We ran hybrid DFT (HSE06) on HgZn₃Se₂Te₂ [P3m1] (+3% uniaxial strain along [11-20], other dimensions held) and found that its theoretical lowest direct bandgap is 0.482 eV.

When antiperovskite Mn3InN [Pm-3m] is calculated with DFT (LDA), the ΔH_f is -0.3 eV/atom.

We ran DFT-PBEsol on NbPt [P2/m] (remark: without LO-TO splitting) and found that its highest-frequency Γ mode without LO–TO splitting is 238 cm-1.

We ran LAK on RuIrGa₂ [Fm-3m] and found that its mean density of states in a window of roughly ±0.2 eV centred on E_F is 0.252 states/eV per atom.

We ran SevenNet-l3i5 (machine-learned potential) on BaMgOS [P6₃mc] and found that its mean atomic volume is 23 Å³ per atom.

We ran TM on MgMoCu₂ [P4/mmm] and found that its mean atomic volume is 14 Å³ per atom.

When TaPd [P4/nmm] (+3% biaxial strain in the (001) plane) is calculated with HISS, the theoretical band-gap energy is 0.0 eV.

We ran DFT (r2SCAN) on Sc₄Ti₄Si₃Ge [I4mm] and found that its mean density of states in a window of roughly ±0.4 eV centred on E_F is 0.799 states/eV per atom, its highest phonon frequency at q = 0 for the cell used in the calculation is 335.5 cm-1 and its ΔH_mix relative to ScTiSi (P4/nmm) and ScTiGe (P4/nmm) is -0.125 meV per atom.

When Ni₅Tl [Cmmm] is calculated with HISS (remark: doubtful: the cell isn't fully relaxed), the theoretical band-gap energy is 0.0 eV.

We ran GFN1-xTB (tight binding) on Ga₂Al₃P₅ [I-4m2] (remark: without LO-TO splitting) and found that its highest-frequency Γ mode without LO–TO splitting is 415 cm-1.

We ran DFT (r2SCAN) on L12 titanium trialuminide [Pm-3m] and found that its mean atomic volume is 15 Å³ per atom.

We ran PET-MAD-S 1.6 (machine-learned potential) on K₂CdSnS₄ [I-42m] (+1.5% biaxial strain in the (110) plane) and found that its strain energy E_s is 2.162 meV per atom and its avg. in-plane stress (+ = tension) is 0.893 GPa.

When HfCo₅ [Cmmm] is calculated with hybrid DFT (HSE06) (remark: doubtful: the cell isn't fully relaxed), the theoretical band-gap energy is 0.0 eV.

We ran SevenNet-l3i5 (machine-learned potential) on VGaF₆ [R-3] and found that its mean atomic volume is 13 Å³ per atom.

We ran PET-OMAD-S (machine-learned potential) on La₂YAlN [P4/mmm] and found that its mean atomic volume is 24 Å³ per atom.

When Ti3Al3Si2C4 [P-3m1] is calculated with PET-OMat-S (machine-learned potential), the C44 is 26.59 GPa and the Poisson's ratio (Voigt–Reuss–Hill average) is 0.332.

We ran PET-OMAD-S (machine-learned potential) on HfAuZnIn [F-43m] (remark: without LO-TO splitting) and found that its highest-frequency Γ mode without LO–TO splitting is 147 cm-1.

When AgAl3 [C2/c] is calculated with DFT (r2SCAN), the avg. NN distance at the Ag site (12 neighbors) is 2.859 angstrom.

We ran DFT-PBEsol on D022 TaNi₃ [I4/mmm] (+1.2% biaxial strain in the (100) plane) and found that its mean atomic volume is 12 Å³ per atom. Experiment gives unstrained TaNi3 (I4/mmm) a volume of 12.26 Å³/atom (diffraction).

When Zr2SSe2Te [Pm] (+1.6% uniaxial strain along [001]) is calculated with DFT (LDA), the mean atomic volume is 25 Å³ per atom.

We ran TPSS on KAsTe₂ [R3m] and found that its theoretical lowest direct bandgap is 1.095 eV.

When Cs₂SnH₆ [Fm-3m] is calculated with AM05, the hole eff. mass (directional harmonic avg.) is 1.329 m_e.

When CsGeSb [P3m1] is calculated with SCAN, the ΔH_f is -0.3 eV/atom.

We ran DFT (LDA) on A15 Zr₃Sn [Pm-3n] and found that its mean density of states in a window of roughly ±0.2 eV centred on E_F is 1.364 states/eV per atom.